Simulation summary

Formula; Space group; Case; Method; Remark; net magnetic moment μ [μB per atom]; experiment
trigonal Co2Fe7; P-3m1; +1.5% (0001) biaxial strain, out-of-plane dimension fixed; optPBE-vdW; -; 2.36; -
tetragonal Co2RhMgC; P4/mmm; -; HSE06; -; 0.54; -
tetragonal Ni3Pt2V3Mn2; P4/mmm; -; r2SCAN; doubtful; 0.75; -
CrCu3; I4/mmm; on the lattice of CrAl3; r²SCAN+rVV10; -; 0.00; -
CsMnCl3; Pm-3m; -3% biaxial strain in the (001) plane; r2SCAN; -; 0.00; -
tetragonal Pt5Co; P4/mmm; -; LDA; -; 0.43; -
tetragonal Co6IrMo; P4/mmm; -; SOGGA; -; 0.56; -
orthorhombic VPbS3; Cmc2_1; -; HSE03; -; 0.20; -
MnFe2Si; Fm-3m; -; r2SCAN; -; 1.59; saturation moment per atom 0.4625 μB (2 K, spontaneous magnetization)
hexagonal FeMnGe; P6_3/mmc; -; r2SCAN; -; 1.96; -
orthorhombic CdPdMnTi; Pmmm; biaxially strained by +0.75% in the (010) plane; PBEsol; doubtful; 0.29; -
RaCrS2; P4/nmm; +4.5% biaxial strain in the (001) plane; HISS; -; 1.00; -
monoclinic GaCrAg2O4; C2/m; -; r²SCAN0; -; 0.00; -
NbW3Co8; P-4m2; -; HSE06; -; 1.47; -
trigonal CoRhRu; P3m1; -; r2SCAN; -; 0.75; -
NiOF3; C2/m; -0.8% uniaxial strain along [010]; r2SCAN; -; 0.40; -